Simulation summary

Calculations on Hf3In2 (space group R-3m) (at 2 GPa) with SCAN+rVV10 yield a reflectivity at 589 nm of 52.13 %, an index of refraction at 589 nm of 3.543, an imaginary part of the refractive index at 589 nm of 2.995, an index of refraction at 193 nm of 1.472 and an imaginary part of the refractive index at 193 nm of 2.407.
As measured, unstrained ZrO2 (monoclinic, P21/c) has a smallest direct gap of 5.3 eV (electron energy loss spectroscopy). Calculations on orthorhombic-I zirconium dioxide (ε$_{biax}$ = +1.6% in the (001) plane) with GW (G0W0@HSE06) yield a computed smallest direct gap of 5.745 eV.
Calculations on cubic Lu$_3$SnC (space group Pm-3m, cubic) with r²SCAN yield a unit-cell edge length a of 4.738 Å, a D$_{calc}$ of 10.23 g cm⁻³ and a ⟨d$_{NN}$⟩ of 2.565 Å.
Calculations on In2GaBP4 (space group Pmm2) with PBEsol yield a V/N of 20.0 A^3/atom.
When Se (hexagonal, P3121) at ambient pressure is measured, the band gap is 1.74 eV (300 K, direct). Calculations on Se (space group R-3m) (at 4 GPa) with rVV10 yield a computed band gap E$_g$ of 0.00 eV.
Calculations on hexagonal NiCo$_6$Pt (space group P-6m2, hexagonal) with MACE-MPA-0 (machine-learned potential) yield a bulk modulus K of 221 GPa.
Calculations on monoclinic LiP$_3$O$_8$ (space group C2/m, monoclinic) with HSE06 (remark: doubtful: it relaxed to a cell whose proportions differ from the given one's by over 8%) yield a computed band gap E$_g$ of 6.93 eV.
Calculations on rock-salt niobium monocarbide (space group Fm-3m, cubic) with MS2 yield a density of electronic states g(E) within roughly 0.2 eV on either side of the Fermi level of 0.351 states/eV per atom and a Fermi velocity averaged over the Fermi surface of 8.398 10⁵ m/s.
Calculations on Rb2CaCl2Br2 (space group I4/mmm) with PBEsol (remark: without LO-TO splitting) yield a highest-frequency Γ mode without LO–TO splitting of 296 1/cm.
With PBEsol, we obtain for In2Al5P6As (space group R3m) (+1.5% biaxial strain in the (11-20) plane, other dimensions held) a directionally averaged hole effective mass (harmonic mean) of 0.307 m_e, an energy relative to the unstrained structure of 5.595 meV/atom and an avg. in-plane stress (+ = tension) of 2.651 GPa.
Calculations on trigonal Sn$_2$PtS$_6$ (space group P-3m1, trigonal) with PET-OMat-S+D3(BJ) (machine-learned potential) yield a Voigt–Reuss–Hill shear modulus of 26.53 GPa, a Young's modulus E in the Hill approximation of 65.80 GPa, an elastic stiffness constant C$_{11}$ of 152.5 GPa, an elastic stiffness constant C$_{12}$ of 44.13 GPa, an elastic stiffness constant C$_{13}$ of 20.13 GPa and an elastic stiffness constant C$_{33}$ of 29.42 GPa.
Calculations on orthorhombic BeZnGe$_2$N$_4$ (space group Ama2, orthorhombic) with LAK (remark: doubtful: it includes the strain energy of another functional's geometry) yield a formation energy from the elements of -0.41 eV/atom.
With PET-OMat-S (machine-learned potential), we obtain for Y6Cu6InGe2 (space group C2/m) (at 5 GPa) a V/N of 19.0 A^3/atom.
Calculations on monoclinic Ga$_4$Al$_2$AsSb$_5$ (space group C2, monoclinic) with r²SCAN yield a directionally averaged hole effective mass (harmonic mean) of 0.125 m_e.
Calculations on rhombohedral CsBiS$_2$ (space group R3m, rhombohedral) (in the RbBiS$_2$ lattice) with PBEsol yield an electron effective mass m* of 0.22 m_e.
Calculations on orthorhombic Ca$_2$VO$_3$ (space group Immm, orthorhombic) with HSE06 yield a largest local spin magnetic moment μ$_{spin}$ of 2.587 Bohr magnetons.
With rMS-RPBEl, we obtain for orthorhombic FeWO$_4$Cl (space group Pmmn, orthorhombic) (up-up-down-down spin configuration) a largest local spin magnetic moment μ$_{spin}$ of 4.043 Bohr magnetons and an energy difference E − E(ferromagnetic start) of -8.654 meV per Fe atom.
Calculations on tetragonal BaCdPt (space group P4/nmm, tetragonal) with PBEsol (remark: doubtful) yield a density of electronic states g(E) within roughly 0.2 eV on either side of the Fermi level of 0.303 states/eV per atom.
Calculations on monoclinic Pt$_2$Cu$_3$Au$_3$ (space group P2/m, monoclinic) (ordered, space group P2/m, 67% unlike pairs) with TM (remark: doubtful: it includes the strain energy of another functional's geometry) yield a formation energy from the elements of -0.06 eV/atom.
Calculations on MgZnMo2As4 (space group P-3m1) with MACE-MPA-0 (machine-learned potential) (remark: doubtful: it relaxed to a cell whose proportions differ from the given one's by over 8%; without LO-TO splitting) yield a highest-frequency Γ mode without LO–TO splitting of 249 1/cm.
With PET-MAD-S 1.6 (machine-learned potential), we obtain for orthorhombic Al$_{10}$N$_8$AsP (space group C222, orthorhombic) (remark: without LO-TO splitting) a highest-frequency Γ mode without LO–TO splitting of 772 1/cm.
Calculations on tetragonal EuIr$_2$Sb$_2$ (space group I4/mmm, tetragonal) with PBEsol+SOC yield a density of electronic states g(E) within roughly 0.2 eV on either side of the Fermi level of 0.796 states/eV per atom, a largest local spin magnetic moment μ$_{spin}$ of 6.549 Bohr magnetons and a largest magnitude of the atomic orbital moment μ$_L$ of 0.247 Bohr magnetons.
With PET-OMAD-S (machine-learned potential), we obtain for rhombohedral InSbTe$_2$ (space group R-3m, rhombohedral) a V/N of 30.5 A^3/atom.
With optB88-vdW, we obtain for triclinic C$_{10}$H$_6$Br$_2$CuI$_4$N$_2$ (space group P-1, triclinic) (remark: doubtful: the run may have ended in a false, metastable or unconverged electronic or spin state) a net magnetization of 0.00 μB per atom.